Computed values

With DFT-PBE, we obtain for zinc blende ZnTe (remark: doubtful) a mean electronic relative permittivity of 9.172. Experimentally, it has an electronic permittivity of 7.28.
Calculations on Li4Zn4AsP3 in P-43m with DFT-PBEsol (remark: doubtful) yield a mean electronic relative permittivity of 10.50 and a long-wavelength refractive index (mean over directions) of 3.240.
With DFT-PBEsol, we obtain for lutetium tantalate in No. 65 a mean electronic relative permittivity of 5.072 and a long-wavelength refractive index (mean over directions) of 2.252. Measurements on LuTaO4 (M'-type fergusonite, P2/a, P2/c) find an electronic permittivity of 4.18 (ceramic, 300 K, infrared reflectivity fit).
Calculations on CdZn3Se4 in No. 215 with DFT-PBE (remark: doubtful) yield a mean electronic relative permittivity of 7.807 and a long-wavelength refractive index (mean over directions) of 2.794.
Calculations on SnGeO4 in I41md with DFT-PBEsol (remark: doubtful) yield a mean electronic relative permittivity of 4.630 and a long-wavelength refractive index (mean over directions) of 2.152.
Calculations on SnSiC2 in No. 156 with DFT-PBEsol yield a mean electronic relative permittivity of 8.462.
Calculations on zinc-blende MgSe in F-43m with DFT-PBEsol yield a mean electronic relative permittivity of 4.783, a long-wavelength refractive index (mean over directions) of 2.187 and a birefringence (extraordinary less ordinary index) of 0.000. In experiments on MgSe (rock salt, Fm-3m), the refractive index is 2.44 (at 589 nm). In experiments on MgSe (rock-salt, Fm-3m), the electronic permittivity is 5.95.
Calculations on NaH3SeO5 in No. 9 with DFT-PBEsol yield a mean electronic relative permittivity of 2.431 and a long-wavelength refractive index (mean over directions) of 1.559.
With DFT-PBEsol, we obtain for Mg3As2 in Pn-3m (remark: doubtful) a mean electronic relative permittivity of 10.14 and a long-wavelength refractive index (mean over directions) of 3.184.
With DFT-PBEsol, we obtain for HfGeSiN4 in No. 9 a mean electronic relative permittivity of 6.680 and a long-wavelength refractive index (mean over directions) of 2.585.
Calculations on Sn2ZrTiO6 in No. 107 with DFT-PBEsol yield a mean electronic relative permittivity of 6.888 and a long-wavelength refractive index (mean over directions) of 2.625.
Calculations on Al2PAs in No. 160 with DFT (LDA) yield a mean electronic relative permittivity of 8.939.
Calculations on Cd3Br2Cl4 in No. 2 with PBE+D3(BJ) yield a mean electronic relative permittivity of 3.666 and a long-wavelength refractive index (mean over directions) of 1.915.
Calculations on cubic cadmium fluoride with DFT-PBEsol yield a mean electronic relative permittivity of 2.868, a long-wavelength refractive index (mean over directions) of 1.694 and a birefringence (extraordinary less ordinary index) of 0.000. Measurements on CdF2 (Fm-3m) find an electronic permittivity of 2.4 (fluorite, 80 K) and a refractive index of 1.56 (C1 (fluorite), at 589 nm).
Calculations on Cs3RbF4 in No. 221 with DFT-PBEsol yield a mean electronic relative permittivity of 2.357, a long-wavelength refractive index (mean over directions) of 1.535 and a birefringence (extraordinary less ordinary index) of 0.000.
Calculations on wolframite indium tantalate in No. 13 with r²SCAN+D3(BJ) yield a mean electronic relative permittivity of 4.495 and a long-wavelength refractive index (mean over directions) of 2.120.